According to mBEEF, In3PbBi in P21/m has a calculated bandgap energy of 0.0 eV. According to r²SCAN+D3(BJ), Sr2CaSn3O9 in Pm (on the lattice of Sr2CaTi3O9) has a calculated bandgap energy of 3.9 eV. According to HSE06@PBE, lead metaantimonate in P-31m (uniaxial strain ε = +0.75% along [1-100]) has a calculated bandgap energy of 3.0 eV. Experiment gives unstrained PbSb2O6 (P-31m) a band gap of 3.54 eV (powder, UV-vis diffuse reflectance). At the HSE06 level, Ruddlesden-Popper Ba2ZrO4 in I4/mmm shows a calculated bandgap energy of 4.6 eV. At the HISS level, niobium monosulfide in P-6m2 (uniaxial strain ε = +0.75% along [1-100]) shows a calculated bandgap energy of 0.0 eV. At the SCAN0 level, beta-GaSe in P63/mmc (-1% uniaxial strain along [11-20]) shows a calculated bandgap energy of 2.9 eV. In the lab, unstrained GaSe (hexagonal, P63/mmc) shows a band gap of 2.04 eV. According to PBEsol, ScIn3AlN5 in R3m has a calculated bandgap energy of 0.5 eV. According to LDA (VWN), 1T-TiS2 in P-3m1 has a calculated bandgap energy of 0.0 eV. Experiment gives TiS2 (P-3m1) a band gap of 0.17 eV (1T). According to DD-PBE0, Na2InAlS4 in I-4 has a calculated bandgap energy of 4.3 eV. According to sX-LDA, SrP3 in C2/m has a calculated bandgap energy of 0.0 eV. At the WC level, TaW4 in I4/m shows a calculated bandgap energy of 0.0 eV. At the HSE06 level, TiTaNiGa5 in P4/mmm (lattice parameters set to TiTaNiAl5 values) shows a calculated bandgap energy of 0.0 eV. According to DD-RSH-CAM, C5H10N10O2 in P-1 (external pressure of 2 GPa) has a calculated bandgap energy of 6.8 eV. At the LDA level, ordered RhIn0.25Al0.75 in P4/mmm shows a calculated bandgap energy of 0.0 eV. At the HSE06 level, Pb2Mg6Se4Te3S in Fmm2 (-3% biaxial strain in the (001) plane, other dimensions held) shows a calculated bandgap energy of 1.8 eV. According to r2SCAN, Ba2CdN2 in I4/mmm (uniaxial strain ε = +0.5% along [110]) has a calculated bandgap energy of 0.6 eV.